Formula, Space group, Case, Functional, Remark, Cell volume per atom [Å3/atom], measured
Ag2Ga2Se3Te, P3m1, -, r2SCAN+D3(BJ), -, 26.5, -
LiAg₂CuSe₂, P6̄m2, -, PBEsol, -, 16.3, -
WMoS₂Se₂, P3m1, -, PBE+D3(BJ), -, 18.5, -
InGa4P5, Imm2, +3% uniaxial strain along [100], SevenNet-0 (machine-learned potential), -, 22.1, -
AgCoO2, R-3m, -, PBEsol, -, 10.4, -
Hf2ZrNbN4, Cmmm, -, PBEsol, -, 11.3, -
Ga₂PAs, Pmn2₁, +2% biaxial strain in the (001) plane, PBE+D3(BJ), -, 22.3, -
tungsten (W), -, -, rVV10, -, 16.4, volume 15.85 Å³/atom (diffraction)
ScYN₂, P4/mmm, -, SevenNet-l3i5 (machine-learned potential), -, 13.3, -
CrFeAs₂, P3̄m1, +1.5% biaxial strain in the (0001) plane, MACE-MPA-0 (machine-learned potential), doubtful: it relaxed to a cell whose proportions differ from the given one's by over 8%, 15.2, -
silver orthovanadate (Ag₃VO₄), P1̄, -, PET-OMAD-S (machine-learned potential), -, 14.0, "Ag3VO4 (C2/c): volume 14.55 Å³/atom (153 K, diffraction)"
Ge₂VSbTe₅, P3m1, -0.5% uniaxial strain along [11-20], rev-vdW-DF2, -, 27.7, -
phosphorus trioxide (P₂O₃), Fd3̄m, -, r2SCAN+D3(BJ), -, 16.4, P2O3 (P21/m): volume 16.60 Å³/atom (diffraction)
antifluorite lithium telluride, -, at 0.5 GPa, PBE, -, 23.2, Li2Te (Fm-3m) at ambient pressure: volume 22.93 Å³/atom (diffraction)
beta′-MgAg, -, -, PBE, -, 18.8, volume 18.00 Å³/atom (diffraction)
ReMn₅Pt₂, Amm2, -0.8% uniaxial strain along [001], PBEsol, -, 12.0, -
4H-silicon carbide, -, -, PBEsol, -, 10.4, SiC (R3m): volume 10.35 Å³/atom (diffraction)
HfTi₃O₈, P2, +3% biaxial strain in the (001) plane, PBEsol, -, 11.0, -
PZT 50/50 (Pb₂ZrTiO₆), P4/mmm, at 6 GPa, SevenNet-l3i5 (machine-learned potential), -, 13.3, -
RhCuAl2, P4/mmm, -1% biaxial strain in the (001) plane, PBEsol, -, 13.1, -
BaAlGeH, P3m1, -1.5% uniaxial strain along [0001], CHGNet 0.3.0 (machine-learned potential), -, 21.8, "unstrained BaAlGeH (P3m1): volume 21.32 Å³/atom (300 K, diffraction)"
WMo₃N₄, P3̄m1, -1.5% uniaxial strain along [0001], PBEsol, -, 9.8, -
Ge₃Si, P3m1, +1.2% uniaxial strain along [1-100], GFN1-xTB (tight binding), -, 23.9, -
lead(IV) sulfide (PbS₂), I4/mcm, -0.5% biaxial strain in the (100) plane, PBE, -, 24.5, -